Simulation summary

We ran PET-OMAD-S (machine-learned potential) on tetragonal SiS2 in I-42d and found that its volume is 21.8 Å³/atom. In experiments on it, the volume is 21.34 Å³/atom (diffraction). We ran LDA on calomel (HgCl) ((100) biaxial strain, ε = -2%) and found that its volume is 24.9 Å³/atom. As measured, unstrained HgCl (I4/mmm) has a volume of 27.35 Å³/atom (diffraction). When orthorhombic Cr3B4 in Immm, No. 71 ((001) biaxial strain, ε = +2%) is calculated with PET-MAD-S 1.6 (machine-learned potential), the volume is 8.0 Å³/atom. In the lab, unstrained Cr3B4 (Immm) shows a volume of 8.20 Å³/atom (diffraction). We ran vdW-DF-cx on tetragonal WReO6 in P4/mmm, No. 123 (P = 7.5 GPa) and found that its volume is 13.2 Å³/atom. We ran PBEsol on orthorhombic ZrWMo in Imma, No. 74 and found that its volume is 18.0 Å³/atom. We ran r²SCAN+rVV10 on tetragonal Be2RuPt in P4/mmm, No. 123 (P = 2 GPa) and found that its volume is 10.8 Å³/atom. When GeSb in Fm-3m is calculated with PBEsol, the volume is 23.4 Å³/atom. We ran PBE on HfSi3O8 in C2 (-0.8% uniaxial strain along [001]) and found that its volume is 18.2 Å³/atom. We ran MACE-MPA-0 (machine-learned potential) on cubic Ge3N4 in I-43d, No. 220 (ε_[110] = -2.4%, uniaxial) and found that its volume is 11.7 Å³/atom. We ran PET-OMAD-S (machine-learned potential) on rhombohedral AuGaTe2 in R-3m, No. 166 and found that its volume is 23.6 Å³/atom. We ran PET-OMat-S (machine-learned potential) on monoclinic Co3Ni2Si10 in C2/m, No. 12 and found that its volume is 12.9 Å³/atom. We ran GFN1-xTB (tight binding) on AlAs (ε_[111] = +1.5%, uniaxial) and found that its volume is 21.9 Å³/atom. Experimentally, unstrained AlAs (F-43m) has a volume of 22.67 Å³/atom (diffraction).